Computed values

Within RPBE, CaC2-I (I4/mmm) (at 10 GPa) is found to have a volume of 14.5 Å³/atom. In the lab, CaC2 (P-1) at ambient pressure shows a volume of 16.32 Å³/atom (diffraction). cubic rhenium trioxide (-2.25% [110] uniaxial strain) was studied in PET-OMAD-S (machine-learned potential), where its volume equals 13.1 Å³/atom. Experimentally, unstrained ReO3 (Pm-3m) has a volume of 13.02 Å³/atom (diffraction). half-Heusler LuNiSb was studied in PET-OMAD-S (machine-learned potential), where its volume equals 19.9 Å³/atom. Experimentally, LuNiSb (F-43m) has a volume of 20.04 Å³/atom (diffraction). Within PET-MAD-S 1.6 (machine-learned potential), AlB2-type VB2 (P6/mmm) is found to have a volume of 7.7 Å³/atom. Measurements on it find a volume of 7.82 Å³/atom (diffraction). TiMo (P21/m) was studied in DFT-PBEsol, where its volume equals 15.5 Å³/atom. Within DFT (r2SCAN), trigonal Ag2 In3 (#164) is found to have a volume of 22.9 Å³/atom. hexagonal diamond silicon (+1% [11-20] uniaxial strain) was studied in SCC-DFTB (tight binding), where its volume equals 20.5 Å³/atom. Measurements on unstrained Si (Fd-3m) find a volume of 20.02 Å³/atom (298 K, diffraction). Within PET-OMat-S (machine-learned potential), ilmenite-type cadmium metastannate is found to have a volume of 13.6 Å³/atom. ω-titanium (+1% [1-100] uniaxial strain) was studied in EAM (force field), where its volume equals 18.2 Å³/atom. Measurements on unstrained Ti (P63/mmc) find a volume of 17.64 Å³/atom (diffraction). Within PET-OMat-S (machine-learned potential), wurtzite beryllium telluride is found to have a volume of 22.7 Å³/atom. frankdicksonite (barium fluoride) was studied in PET-OMAD-S (machine-learned potential), where its volume equals 19.4 Å³/atom. In experiments on it, the volume is 19.86 Å³/atom (diffraction). c-boron nitride ((001)-plane biaxial strain: -1.5%) was studied in DFT-PBEsol, where its volume equals 5.7 Å³/atom. In experiments on unstrained BN (F-43m), the volume is 5.91 Å³/atom (diffraction). Within DFT (r2SCAN), orthorhombic Mo3 Nb1 (#65) is found to have a volume of 16.2 Å³/atom. Within DFT-PBEsol, rutile MgF2 (P42/mnm) (at 4 GPa) is found to have a volume of 10.6 Å³/atom. Experimentally, MgF2 (P42/mnm) at ambient pressure has a volume of 10.88 Å³/atom (diffraction). zinc-blende cadmium selenide (#216) was studied in Stillinger-Weber (force field), where its volume equals 27.7 Å³/atom. Experiment gives CdSe (P63mc) a volume of 28.05 Å³/atom (diffraction). Within DFT-PBEsol, cubic Al1 Ru4 Ti3 (#229) is found to have a volume of 13.8 Å³/atom.